Computed values

PET-OMAD-S (machine-learned potential) gives Hg2Mg2SSe3 (R3m, no. 160) an average volume per atom of 26.5 Å^3/atom.

SevenNet-l3i5 (machine-learned potential) gives MoBiN3 (Ama2, no. 40) (+1% uniaxial strain along [100]) an average volume per atom of 16.3 Å^3/atom.

DFT-r2SCAN gives Fe2Pt3Co2 (C2/m) an average volume per atom of 13.3 Å^3/atom.

vdW-DF3-opt1 gives V5Se2 (I4/mmm, no. 139) an average volume per atom of 15.2 Å^3/atom.

r²SCAN+D3(BJ) predicts that C2N4O4Te3 (C2/c, no. 15) (+1% uniaxial strain along [100]) has an average volume per atom of 17.6 Å^3/atom.

DFT-r2SCAN predicts that Pd5Y2Si2 (P4/mmm, no. 123) has an average volume per atom of 17.1 Å^3/atom.

MACE-MPA-0 (machine-learned potential) predicts that VTa2HfC3 (R3m, no. 160) (-2% biaxial strain in the (0001) plane) has an average volume per atom of 11.8 Å^3/atom.

r²SCAN+rVV10+SOC predicts that Au4Ti (I4/m, no. 87) (+1% biaxial strain in the (001) plane) has an average volume per atom of 16.6 Å^3/atom.

DFT-HSE06 gives Nb2WZr2C5 (R-3m, no. 166) an average volume per atom of 11.5 Å^3/atom.

rev-vdW-DF2 predicts that Sn3SiS4Se4 (P2/m, no. 10) has an average volume per atom of 23.8 Å^3/atom.

DFT-PBEsol predicts that Pt2Co3 (P-3m1, no. 164) has an average volume per atom of 12.7 Å^3/atom.

BEEF-vdW predicts that BaNiO3 (barium nickel trioxide) (P63mc, no. 186) (+1.5% biaxial strain in the (0001) plane) has an average volume per atom of 14.2 Å^3/atom. In experiments on unstrained BaNiO3 (P63mc), the volume is 13.20 Å³/atom (diffraction).

SevenNet-l3i5 (machine-learned potential) gives Ag3SH2 (Immm, no. 71) (remark: doubtful: it relaxed to a cell whose proportions differ from the given one's by over 8%) an average volume per atom of 14.2 Å^3/atom.

DFT-r2SCAN predicts that NbU2 (P6/mmm, no. 191) has an average volume per atom of 19.0 Å^3/atom.

DFT-PBEsol gives SnSi8C (R3m) (at 9 GPa) an average volume per atom of 17.6 Å^3/atom.

PET-OMat-S (machine-learned potential) predicts that RhNi5MnTa (Pmmm, no. 47) (+1.6% uniaxial strain along [010]) has an average volume per atom of 12.3 Å^3/atom.

DFT-PBEsol predicts that CuPtWTi (Pm, no. 6) has an average volume per atom of 14.5 Å^3/atom.

PET-OMat-S (machine-learned potential) gives PdIr2Si2 (P4/mbm, no. 127) an average volume per atom of 14.0 Å^3/atom.

DFT-PBEsol gives Zn2Sn3Te5 (R-3m, no. 166) (at 2 GPa) an average volume per atom of 26.5 Å^3/atom.

DFT-r2SCAN predicts that WAs (Pnma, no. 62) has an average volume per atom of 16.3 Å^3/atom.

SevenNet-0 (machine-learned potential) predicts that Rh5Ru5Cr2 (P4mm, no. 99) (P4mm order with 62% unlike pairs) has an average volume per atom of 14.0 Å^3/atom.

MACE-MPA-0 (machine-learned potential) predicts that Al6CuRu2 (C2/m, no. 12) (Immm order) has an average volume per atom of 16.6 Å^3/atom.

WC predicts that Cu2Se (P-3m1) has an average volume per atom of 15.3 Å^3/atom. Experiment gives Cu2Se (F-43m) a volume of 16.60 Å³/atom (diffraction).

DFT-PBEsol gives Sr4Cr3O10 (I4/mmm) (-0.8% biaxial strain in the (001) plane) (remark: not the ground state) an average volume per atom of 11.6 Å^3/atom.

r²SCAN+D3(BJ) predicts that C5H3I2N (Fmm2, no. 42) has an average volume per atom of 16.1 Å^3/atom. Experimentally, it has a volume of 16.30 Å³/atom (148 K, diffraction).

MACE-MPA-0 (machine-learned potential) predicts that Ti2CaBaO6 (Amm2, no. 38) (-1.5% biaxial strain in the (010) plane) has an average volume per atom of 12.4 Å^3/atom.

DFT-PBE gives MnCa2GeSi2 (Fddd, no. 70) an average volume per atom of 21.5 Å^3/atom.

HSEsol+SOC gives Sn2InZn2 (I4/mmm, no. 139) an average volume per atom of 22.9 Å^3/atom.

DFT-PBEsol gives Sn4PbAs2 (P1) an average volume per atom of 29.7 Å^3/atom.

DFT-PBEsol gives Hf4N3 (C2/m, no. 12) (-1% biaxial strain in the (001) plane) an average volume per atom of 12.8 Å^3/atom.

PET-OMat-S (machine-learned potential) gives Sc4La4Ge4CN (Cmmm, no. 65) (+0.8% uniaxial strain along [100]) an average volume per atom of 22.9 Å^3/atom.

DFT-PBEsol predicts that Al3BN4 (P-6m2, no. 187) has an average volume per atom of 9.0 Å^3/atom.